DFT results

- NaSi2BO6 in I-4: HSE06 calculated band gap E_g 6.37 eV
- BeP4Rh6 in P-43m, no. 215: r2SCAN calculated band gap E_g 0.00 eV
- N3TaZn2 in R-3m, no. 166: HSE06 calculated band gap E_g 0.93 eV; vs experiment: N3TaZn2 (alloy, P63mc): band gap = 2.4 eV (film, UV-Vis absorption)
- B2BeS4 in I-4, no. 82: HSE06 calculated band gap E_g 3.30 eV
- SrNiPt2Si2 in Cmmm: r2SCAN calculated band gap E_g 0.00 eV
- KLaF4 in P4/mmm: r2SCANh calculated band gap E_g 8.62 eV
- Ca4SeS3 in Cmmm: an optimally tuned hybrid with spin-orbit coupling calculated band gap E_g 3.98 eV
- Cs2HgCl4 in P21/m: HSE06 calculated band gap E_g 4.12 eV
- Mn3O8RuZn2 in P-1, no. 2: r2SCAN calculated band gap E_g 0.14 eV
- Ba2AuSb in Fm-3m: HSE06 calculated band gap E_g 0.97 eV
- AsBeNa in P6_3/mmc, no. 194: DD-r2SCANH with spin-orbit coupling calculated band gap E_g 2.23 eV
- Be(BF4)F in Pnma: r2SCAN calculated band gap E_g 9.68 eV